When SrBi4Ta2O11Te (#26) is calculated with r2SCANh, the calculated band gap is 1.1 eV. When AgAlTe2 (#115) is calculated with r²SCAN, the electronic permittivity by r2SCAN is 7.60. We ran r²SCAN on IrSbS3 (#62) and found that its energy of formation is -0.4 eV/atom. We ran r2SCAN+U on CaCoTi2O6 (#146) and found that its shear modulus is 75 GPa and its Young's modulus is 196 GPa. When alpha-Al2O3 is calculated with r2SCAN, Reuss's bound at 300 K, the Reuss bulk modulus at 300 K by r2SCAN is 246.8 GPa. As measured, it has a bulk modulus of 257 GPa (corundum, 298 K, isothermal, K' fixed at 4). When antiperovskite Mn3HgN is calculated with r²SCAN, the energy above competing phases is -28 meV/atom and the states at Fermi level is 0.52 per eV per atom. When Ga7Hf16N16Cl16 (P-3) is calculated with r2SCAN+rVV10, the net moment is 0.0 μB/atom. When Ta2VN3 (P-62m) is calculated with r²SCAN, the shear modulus is 190 GPa and the Young's modulus is 474 GPa. We ran r²SCAN on Pa2Fe3Co (#194) and found that its ratio of the second-greatest to the greatest of the three principal plasma energies is 0.94, its share of sunlight that a flat surface absorbs is 37 %, its transmittance of daylight through a film 10 nm thick is 13 %, its plasmonic quality −ε1/ε2 at 633 nm is 0.00, its reflectance at 633 nm is 62 % and its contrast of the reflectance between polarisations at 633 nm is 3 points. We ran HSE on rhombohedral GeSe (#160) and found that its calculated least direct gap is 0.69 eV. In the lab, GeSe (orthorhombic layered, Pnma) shows a smallest direct gap of 1.21 eV (300 K, photoreflectance). When the (01-12) surface of ZnInAsTe (R3m) is calculated with r2SCAN+rVV10 (remark: may be polar), the surface energy is 0.8 J/m2. We ran r²SCAN on ZrNbBeB3 (#156) and found that its energy of formation is -0.8 eV/atom. When AgIr3O8 (#3) is calculated with r²SCAN, the largest atomic moment is 0.40 μB, the magnetisation is 0.00 T, the size of the spin polarisation at Fermi level is 0.00 % and the lead of parallel spins over the best other order is -8 meV per magnetic atom. We ran GGA-PBEsol on Sc5MgOs4 (P4/m) and found that its net moment is 0.0 μB/atom. When a (100) slab of MgZnTe2 (#115) is calculated with r2SCAN+rVV10, the surface energy is 0.4 J/m2. We ran HSE on B3ON2H (#8) and found that its calculated least direct gap is 6.33 eV. When AlGe2Si2As (Imm2) is calculated with r2SCAN+rVV10, the energy of formation is -0.2 eV/atom. When LiMgB3C3 (#182) is calculated with r²SCAN, the net moment is 0.0 μB/atom. We ran r²SCAN on Y7Ac8ScO24 (P-1) (remark: without LO-TO splitting) and found that its top optical phonon is 620 cm-1. We ran AMSET without the carriers' screening of phonons (r2SCAN's bands fitted to HSE06's, with spin-orbit coupling) on InRhS3 (I41/amd) (temperature: 600, bands: hse06, carriers: electrons, doping: 19) and found that its mobility of electrons at 600 K by AMSET is 38 cm²/(V s), its mobility of electrons at 600 K by AMSET along the second-best axis is 43 cm²/(V s), its share of polar phonons in the pure crystal's scattering of electrons at 600 K is 93 %, its rate at which polar phonons scatter electrons in the pure crystal at 600 K is 81.6 per ps, its mobility with 10¹⁹ electrons per cm³ at 600 K by AMSET is 33 cm²/(V s) and its conductivity with 10¹⁹ electrons per cm³ at 600 K by AMSET is 52 S/cm. When ZnTaWN3 (#156) is calculated with r2SCAN+rVV10, the density is 11.65 g/cm³, the energy above competing phases is 121 meV/atom, the cohesive energy is 6.14 eV/atom and the states at Fermi level is 0.11 per eV per atom. When KBaBiUO7 (#11) is calculated with strained cells' stresses (r2SCAN), the longitudinal modulus, as AMSET was given it is 142 GPa. We ran r2SCAN+U on AgMnF6 (P-1) and found that its shear modulus is 18 GPa and its Young's modulus is 45 GPa. When the (130) surface of KLi3Lu4Si4O16 (P1) is calculated with r²SCAN, the surface energy is 1.2 J/m2.